According to r2SCAN, V₅Ge₃ (321) (space group I4/mcm) has a workfunction of 4.20 eV.

At the a thermal average over PBEsol's bands (fitted to HSE06's, with spin-orbit coupling) level, Al4C2SeS (space group I-4) shows a m*h,cond (HSE06 bands) of 0.909 m_0.

At the r2SCAN level, CdZn3Te4 (space group I-42m) shows a volume of 30.1 A^3/atom.

At the HSE06 level, AgCuZnSiTe₄ (space group I4̄) (spin-restricted) shows a volume of 28.5 A^3/atom.

According to r2SCAN, Pd2CuCd (space group P4/mmm) has a volume of 15.0 A^3/atom.

At the r2SCAN+rVV10 level, AsTeS₃ (space group P2₁/m) shows an E_f of 0.05 eV atom⁻¹.

According to r2SCAN, Ni₂SiO₄ (space group Pnma) has a largest atomic magnetic moment of 1.67 Bohr magnetons, a μ_0M_s of 0.00 T and an E(lowest non-FM order) − E(FM) of -7 meV per magnetic atom. Experimentally, Ni2SiO4 (Pnma) has an ordered moment of 2.08 μB (for Ni, 2 K, neutron powder diffraction).

According to r2SCAN, beta-Al₂TiO₅ has an electronic part of the relative permittivity (εel) of 3.85, a min. optical phonon freq. (Γ point) of 167 cm-1 and a maximum zone-center phonon frequency with LO-TO splitting of 957 cm-1.

At the r2SCAN level, NaAg₂GaF₆ (space group P2₁/c) shows an E_f of -2.28 eV atom⁻¹.

At the optB86b-vdW level, NOCl (space group P2₁/m) shows a volume of 17.5 A^3/atom.

According to r2SCAN+U, AlWO₄ (space group C2/m) has a net spin moment of 0.00 Bohr magnetons per atom.

According to r2SCAN, ordered CaCd₀.₅Zn₀.₅S₂ (space group I4̄2m) has a D_calc of 3.04 g cm⁻³, a formation energy ΔEcp relative to the most competing phases of 213 meV atom⁻¹ and an E_coh of 3.77 eV atom⁻¹.

According to Boltzmann equation in r2SCAN+rVV10, with S's mass set to 127.6, Mg2TeS (space group I-42d) (temperature: 300, mass of: S, mass: 127.6) has a r2SCAN Boltzmann-transport lattice thermal conductivity κ_lat at 300 K, averaged over x, y and z, with the mass of one element artificially changed of 12.62 W/(m·K), a lattice thermal conductivity along the most conductive direction at 300 K (BTE, r2SCAN, atomic mass of one element changed) of 12.95 W/(m·K), a lowest directional κL at 300 K (r2SCAN, phonon BTE, mass of one element altered) of 11.96 W/(m·K), a ratio of κph along the most conductive direction to that along the least conductive at 300 K with one element assigned a different mass (Boltzmann transport, r²SCAN meta-GGA) of 1.08, a direction-averaged κL at 300 K without isotope scattering (r2SCAN phonon BTE, modified atomic mass for one element) of 13.16 W/(m·K) and an average frequency-normalised phonon broadening at 300 K from Boltzmann transport in r2SCAN with a modified mass for one element of 0.80 %.

According to r2SCAN, SmPtSn (space group P6̄2m) (remark: 4f moments left out) has a net spin moment of 0.00 Bohr magnetons per atom.

According to r2SCAN+rVV10, Zr₄GeTe₅ (space group R3̄m) has a volume of 27.2 A^3/atom.

At the r2SCAN+rVV10 level, SrGa₂Br₆ (space group R3) shows a G of 5 GPa and an E of 14 GPa.

According to DD-r2SCANH with spin-orbit coupling, ordered Mg₀.₈Zn₀.₂Se (space group P2₁) has a calculated E_gap of 4.16 eV.

At the HSE06 level, monoclinic Ga₂Se₃ shows an E_f of -0.70 eV atom⁻¹. Experiment gives Ga2Se3 (phase not stated) a formation enthalpy of -406 kJ/mol.

According to anisotropic Eliashberg theory in r2SCAN, Ti2SiAs3 (space group P-4m2) has a r2SCAN superconducting critical temperature from the anisotropic Eliashberg equations with any spin–orbit coupling (SOC) correction applied of 1.0 K.

At the r2SCAN level, Sr₂Cu₅Al₅ (130) (space group Cmmm) shows a surface energy γ of 1.18 J/m².

According to r2SCAN, V₃N₂ (101̄) (space group C2/m) has a workfunction of 3.51 eV.

At the r2SCAN+rVV10 level, La₅AgSe₈ (211) (space group I4̄) shows a surface energy γ of 0.74 J/m².

At the r2SCAN level, ScTe₅ (space group P1̄) shows a net spin moment of 0.00 Bohr magnetons per atom.

At the r2SCAN level, Pt2Mo-type MoNi₂ shows a signed spin polarisation of the current (majority +, minority −) of 0.00 %, a smallest principal value of the plasma frequency tensor of 4.08 eV, an intraband plasma frequency maximised over crystal directions of 6.95 eV, an electron mean free path–resistivity product λρ_0 of 8.3 10⁻¹⁶ Ω m², a resistivity–mean free path product along the most favorable axis of 5.6 10⁻¹⁶ Ω m² and a worst-axis ρλ product of 12.9 10⁻¹⁶ Ω m².